{"compound": "trigonal MgO6Os2", "space_group": "No. 150", "method": "HSE06", "largest atom-resolved magnetic moment [μ_B]": 1.22, "volume magnetization μ_0M [T]": 0.00, "energetic preference for ferromagnetism over the lowest-lying alternative ordering [meV per magnetic atom]": -383}
{"compound": "triclinic Fe2N", "space_group": "No. 2", "measured": "Fe2N (Pbcn): ordered moment = 0.06 μB (for Fe, average moment per Fe); Fe2N (ζ, Pbcn): saturation moment per atom = 0.033 μB (0 K)", "method": "r²SCAN", "largest atom-resolved magnetic moment [μ_B]": 2.90, "volume magnetization μ_0M [T]": 1.19, "magnitude of the spin polarization at the Fermi level [%]": 33, "energetic preference for ferromagnetism over the lowest-lying alternative ordering [meV per magnetic atom]": -45.8}
{"compound": "Ti2MoFe4Sn", "space_group": "P4/mmm", "method": "r²SCAN", "largest atom-resolved magnetic moment [μ_B]": 2.03, "volume magnetization μ_0M [T]": 0.00, "magnitude of the spin polarization at the Fermi level [%]": 0.00}
{"compound": "monoclinic O6TcTi2", "space_group": "No. 10", "method": "r²SCAN", "largest atom-resolved magnetic moment [μ_B]": 1.54, "volume magnetization μ_0M [T]": 0.00}
{"compound": "cubic GeNi2S4", "space_group": "No. 227", "method": "r2SCAN+rVV10", "largest atom-resolved magnetic moment [μ_B]": 1.30, "volume magnetization μ_0M [T]": 0.00, "magnitude of the spin polarization at the Fermi level [%]": 0.00, "energetic preference for ferromagnetism over the lowest-lying alternative ordering [meV per magnetic atom]": -74.2}
{"compound": "monoclinic Ba4Ni2O7", "space_group": "No. 12", "method": "r²SCAN", "remark": "the magnetic order is undecided", "largest atom-resolved magnetic moment [μ_B]": 1.04, "volume magnetization μ_0M [T]": 0.12, "magnitude of the spin polarization at the Fermi level [%]": 47, "energetic preference for ferromagnetism over the lowest-lying alternative ordering [meV per magnetic atom]": 0.0}
{"compound": "orthorhombic As4BaCo2Nb2", "space_group": "No. 74", "method": "r²SCAN", "largest atom-resolved magnetic moment [μ_B]": 1.33, "volume magnetization μ_0M [T]": 0.00, "magnitude of the spin polarization at the Fermi level [%]": 0.00, "energetic preference for ferromagnetism over the lowest-lying alternative ordering [meV per magnetic atom]": -5}
{"compound": "monoclinic Al2BO8V2", "space_group": "No. 4", "method": "HSE06", "remark": "the magnetic order is undecided", "largest atom-resolved magnetic moment [μ_B]": 1.40, "volume magnetization μ_0M [T]": 0.30, "energetic preference for ferromagnetism over the lowest-lying alternative ordering [meV per magnetic atom]": 0.0}